First-principles data

the RPA on the bulk modulus (on r2SCAN's orbitals) gives ZrNb3C4 (space group R-3m) a bulk modulus by the RPA of 294 GPa.

the RPA on the bulk modulus (on r2SCAN's orbitals) gives LiAg2Cl3 (space group P-3m1) a bulk modulus by the RPA of 44 GPa.

Measurements on Ge3N4 (Fd-3m) find a bulk modulus of 322 GPa (laser ultrasonics). the RPA on the bulk modulus (on r2SCAN's orbitals) gives germanium(IV) nitride (space group I-42m) a bulk modulus by the RPA of 164 GPa.

the RPA on the bulk modulus (on r2SCAN's orbitals) predicts that molybdenum sesquioxide (space group R-3c) has a bulk modulus by the RPA of 274 GPa.

the RPA on the bulk modulus (on r2SCAN's orbitals) gives CeTaC2 (space group R-3m) a bulk modulus by the RPA of 222 GPa.

the RPA on the bulk modulus (on r2SCAN's orbitals) gives YMgIr2Zn2 (space group Imm2) a bulk modulus by the RPA of 143 GPa.

the RPA on the bulk modulus (on r2SCAN's orbitals) gives B19 WIr a bulk modulus by the RPA of 353 GPa.